First-principles data

* S2Se2SnTi, 2D form: DFT (PBEsol) (remark: doubtful) work function 5.7 eV
* C2MgY2 (space group #187), (11-20) surface plane, slab thickness = 5.6 Å: r2SCAN meta-GGA work function 3.2 eV
* ordered Ta0.5Nb0.5N (space group #44), (010) surface plane, slab thickness = 8.6 Å: DFT (PBEsol) work function 4.8 eV
* Si4TiV (space group #38), (010) surface plane, slab thickness = 5.2 Å: revPBE work function 4.2 eV
* ordered Ta0.5Nb0.5C (space group #166), (11-20) surface plane, slab thickness = 7.8 Å: DFT (PBE) work function 4.0 eV
* NTi, (001) surface plane, slab thickness = 18.9 Å: DFT-LDA work function 3.3 eV; vs measured: NTi (Fm-3m): work function 3.74 eV
* HfS2Se2Sn (space group #6), 2D form, 1L: optB88-vdW (remark: doubtful) work function 6.0 eV
* NbSi4Ti (space group #22), (110) surface plane, slab thickness = 6.2 Å: r2SCAN meta-GGA work function 4.2 eV
* Al2NbRuTi (space group #107), (110) surface plane, slab thickness = 8.7 Å: DFT (PBEsol) work function 4.3 eV
* Al2Cd (space group #71), (100) surface plane, slab thickness = 10.1 Å: RPBE work function 3.8 eV
* CHf2N3V2 (space group #12), (010) surface plane, slab thickness = 4.6 Å: DFT-LDA work function 3.7 eV
* GeSe2 (space group #164), 2D form, 2 ML: RPBE+D3 (remark: doubtful) work function 5.2 eV
* Mo, (110) surface plane, slab thickness = 15.7 Å: optB86b-vdW work function 4.8 eV; vs measured: work function 4.95 eV ((110) face)
* orthorhombic Ni2Si, (100) surface plane, slab thickness = 4.9 Å: DFT (PBEsol) work function 4.9 eV; vs measured: Ni2Si (Pnma): work function 4.9 eV
* alpha-Ta, (110) surface plane, slab thickness = 20.9 Å: r2SCAN meta-GGA work function 4.9 eV; vs measured: work function 4.8 eV (single crystal, (110) face, linear temperature fit extrapolated to 0 K, thermionic emission)
* PbBi (space group P4/mmm), (110) surface, 12.2 Å film: DFT (PBE) work function 3.9 eV
* CaGe2Pd2 (space group #139), (100) surface plane, slab thickness = 4.4 Å: DFT-LDA work function 4.3 eV
* TaNbN (space group P4/nmm), (100) surface, 7.8 Å film: DFT-LDA work function 3.4 eV
* FeLiP (space group #129), (100) surface plane, slab thickness = 5.5 Å: r²SCAN+rVV10 (remark: doubtful) work function 4.4 eV
* GaInPt (space group #216), (110) surface plane, slab thickness = 11.1 Å: DFT (PBEsol) work function 4.5 eV
* C2La, (001)-cut slab, film thickness ~13 Å: DFT (PBE) work function 4.0 eV
* Sr, (10-10)-cut slab, ≈11 Å thick, Sr → Ba substitution at the outermost Sr sites: DFT (PBEsol) work function 2.4 eV
* GeLaPt2Si (space group #129), (100) surface plane, slab thickness = 8.7 Å: DFT (PBE) work function 4.0 eV
* Co2GeSi (space group P21), (100) surface, 4.5 Å film: DFT (PBEsol) work function 4.6 eV